{"compound": "rock-salt InAs", "space_group": "Fm-3m", "system": "-4.5% uniaxial strain along [110], other dimensions held", "method": "optB88-vdW", "remark": "without LO-TO splitting", "ω_max(Γ) [cm-1]": 139, "expt.": "unstrained InAs (zinc blende, F-43m): highest zone-centre phonon 218.7 cm⁻¹ (300 K, micro-Raman backscattering)"}
{"compound": "rhombohedral K2RbScI6", "space_group": "#146", "system": "keeping the K2RbYI6 lattice", "method": "SevenNet-l3i5 (machine-learned potential)", "lowest optical phonon frequency at Γ (imaginary shown as negative) [cm-1]": 22.36}
{"compound": "monoclinic Mg5NbO6", "space_group": "#12", "method": "r2SCAN", "remark": "doubtful: a missing or small moment may come from starting with too little spin, or none", "cell volume per atom [Å3/atom]": 9.8}
{"compound": "orthorhombic Sn4S3Se", "space_group": "#47", "method": "MS-PBEl", "cell volume per atom [Å3/atom]": 25.3}